| Formula | Symmetry | System | Functional | Remark | WF [eV] | experiment |
|---|---|---|---|---|---|---|
| SrScPd$_{2}$Al (1 0 0) | No. 119 | film thickness 4.3 Å | r2SCAN+D3(BJ)-ATM | - | 2.97 | - |
| Ba$_{3}$LaO$_{4}$ (1 0 0) | No. 139 | film thickness 5.4 Å | HSE06 | - | 2.61 | - |
| LuScO$_{2}$ (11$\bar{2}$0) | No. 166 | film thickness 5.2 Å | sX-LDA | doubtful | 2.96 | - |
| YCuAs2 | I4/mmm | (100) surface, 9.6 Å film | GAM | - | 4.14 | - |
| bcc Fe (1 1 0) | - | film thickness 9.9 Å | LDA | - | 5.26 | work function = 5.12 eV ((110) face) |
| Pd$_{3}$Cu$_{7}$ (1 0 0) | No. 12 | film thickness 19.3 Å | r2SCAN | - | 4.38 | - |
| HfSe | I41md | (100) surface, 7.0 Å film | r2SCAN+rVV10 | - | 4.37 | - |
| ordered Ba$_{2}$Si$_{0.5}$Ge$_{0.5}$ (11$\bar{2}$0) | No. 166 | film thickness 13.9 Å | vdW-DF3-opt1 | - | 2.66 | - |
| NbW (0 1 0) | No. 65 | film thickness 6.8 Å | HSE06 | - | 4.83 | - |
| NbMo$_{2}$Se$_{4}$Te$_{2}$ | No. 8 | two-dimensional crystal, thickness of 2 layers | N12 | - | 4.93 | - |
| Y3Sb2S | P-3m1 | (10-10) surface, 10.8 Å film | HSE06 | - | 3.35 | - |
| Ta$_{2}$W$_{2}$Mo (0001) | No. 166 | film thickness 13.7 Å | r2SCAN | - | 3.76 | - |
| Sr$_{2}$Rh (1 1 1) | No. 225 | film thickness 8.3 Å | PBEsol | - | 2.40 | - |
| Sc4Ga2O | - | (100) film, about 8 Å thick (on the ordered crystal's own axes) | HISS | - | 3.05 | - |
| CoCuSn$_{4}$ (11$\bar{2}$0) | No. 166 | film thickness 8.8 Å | r2SCAN | - | 4.36 | - |
| V2Pd3 | Cmcm | (001) surface, 4.3 Å film | MS-B86bl | - | 4.54 | - |
| HfTa2NbC4 | R3m | (11-20) surface, 6.3 Å film | HSE06 | - | 3.94 | - |
| MgPt2Ga | P63/mmc | (11-20) surface, 10.6 Å film | rev-vdW-DF2 | - | 4.79 | - |
| Sc$_{2}$ZnGa | - | film, in (110) orientation,, thickness ≈ 9 Å | WC | - | 3.85 | - |
| SrZnGa (1 0 0) | No. 44 | film thickness 6.9 Å | HSE06 | - | 3.20 | - |
| HfNb2Sn | P21/m | (010) surface, 7.2 Å film | r2SCAN | - | 3.86 | - |
| Ba3Pt7Ga2 | C2/m | (100) surface, 4.6 Å film | PBEsol | - | 3.27 | - |
| MgRu$_{2}$Sn$_{2}$ (1 0 0) | No. 127 | film thickness 7.4 Å | HSE06 | - | 4.37 | - |
| CaZn2GaSi | I-4m2 | (100) surface, 8.0 Å film | PBEsol | - | 4.02 | - |
| Pd$_{5}$Au (0 1 0) | No. 12 | film thickness 12.4 Å | r2SCAN | - | 4.72 | - |
| CaTaIr (1 0 0) | No. 129 | film thickness 4.5 Å | r2SCAN | - | 2.63 | - |
| Fe$_{3}$PtNi$_{2}$ | - | film, in (110) orientation,, ca. 7 Å thick, in the ordered crystal's own setting | HSE06 | - | 4.47 | - |
| Y6C2NTe3 | C2/m | (010) surface, 16.9 Å film | r2SCAN+SOC | - | 3.11 | - |
| TiMnSe4 | C2/m | sheet, 1 layer | rev-vdW-DF2 | - | 5.37 | - |
| AgZn4 | Immm | (001) surface, 20.4 Å film | PBEsol | - | 4.17 | - |
| Sc$_{2}$Fe$_{3}$Cu (10$\bar{1}$0) | No. 194 | film thickness 4.2 Å | PBEsol | - | 3.32 | - |
| CaNiGa$_{2}$ (1 1 0) | No. 63 | film thickness 3.7 Å | HSE06 | - | 3.30 | - |